Calculated properties

DFT-r2SCAN predicts that Mn2Al3Si in C2, #5 has a ΔEf of -0.21 eV atom⁻¹.
DFT-HSE06 predicts that KGaTe2 in I4/mcm, #140 has a calculated Eg (direct) of 1.64 eV.
r2SCAN+rVV10 gives AgMoO2(AsO4) in Pna21 a ΔEf of -1.50 eV atom⁻¹.
DFT-HSE06 gives Pa2N3F in P42/mcm, #132 a calculated Eg (direct) of 2.76 eV and a calculated E_gap with SO coupling of 2.56 eV.
DFT-r2SCAN gives K3CuSnSi3 in Pmn21, #31 a bulk modulus B of 21 GPa.
DFT-r2SCAN gives Dy2Mo3O12 in P-421m, #113 a density of 4.68 g/cm^3 and a formation energy ΔEcp relative to the most competing phases of 10 meV per atom.
DFT-r2SCAN predicts that W2OsN in P63/mmc has a volume per atom of 12.5 Å³/atom.
DFT-r2SCAN predicts that Sc4Nb2C5 in P-3m1 (remark: the magnetic order is undecided) has a total magnetic moment per atom of 0.04 Bohr magnetons per atom.
DFT-r2SCAN predicts that Zn2InAl6As7Te2 in Cmc21, #36 has a total magnetic moment per atom of 0.00 Bohr magnetons per atom.
DFT-r2SCAN predicts that Zn19Zr19NbN40 in Cm, #8 has a ΔEf of -1.08 eV atom⁻¹.
RPBE predicts that a WNi10Cu6Al(001) slab in Pmm2, #25 has an E_ads(H) from RPBE of -0.43 eV, an energy of adsorption of OH (GGA-RPBE) of -0.12 eV and a RPBE ΔΔE_ads (H − OH) of -0.31 eV.
DFT-r2SCAN gives Ag3PO4 in P-43n a volume per atom of 13.6 Å³/atom. When it is measured, the volume is 13.68 Å³/atom (diffraction).
DFT-r2SCAN predicts that Li4Sc3Zr7Ir8Cu3Sn6Sb4 in Pm has an electronic contribution to the dielectric constant from r2SCAN of 17.63.
DFT-HSE06 predicts that Mo3Sb2O12 in Pbcn, #60 has a calculated Eg (direct) of 4.07 eV.
HSE06 with spin-orbit coupling where it matters, over all directions predicts that CaNdAlO4 in Pnma, #62 (remark: without spin-orbit coupling) has an average electron effective mass of 0.53 mₑ.
DFT-r2SCAN gives Cs2CuNbTe4 in C2 a bulk modulus B of 14 GPa.